Calculated properties

## ZrSiCSn (P3m1, trigonal)
MACE-MPA-0 (machine-learned potential) results
heat of formation: 0.4 eV per atom

## Sr8RuPt3 (Pm-3m, cubic)
hybrid DFT (HSE06) results
bulk modulus: 33 GPa

## Be4Zn4S5Se3 (R3m)
PET-OMAD-S (machine-learned potential) results
C44: 35.81 GPa
νH: 0.275
aggregate compressional wave velocity VP: 5.687 km/s
speed of sound (shear waves, polycrystal): 3.169 km/s
ΘD (elastic): 402.7 K

## MgSc3Fe2 (P4/mmm, tetragonal)
DFT (r2SCAN) results
remark: doubtful: two programs disagree under PBEsol
c-axis lattice parameter: 10.77 Å

## ordered In0.75Al0.25P (I-42m, tetragonal)
hybrid DFT (HSE06) results
calculated smallest valence-to-conduction band gap at the same k-point: 1.990 eV
measured: In0.75Al0.25P (alloy, P63mc): band gap 2.05 eV (nanostructure, 300 K, cathodoluminescence)

## Nb (Fddd, orthorhombic), +1.5% biaxial strain parallel to (010), zero out-of-plane strain
DFT-PBEsol results
remark: without LO-TO splitting
highest optical phonon frequency at Γ: 213 cm^-1

## ordered Mg0.2Hg0.6Zn0.2Te (R3m, rhombohedral)
PET-OMAD-S (machine-learned potential) results
bulk modulus: 41 GPa

## Zn3Se2Te (Pmm2, orthorhombic)
DFT-PBEsol results
heat of formation: -0.6 eV per atom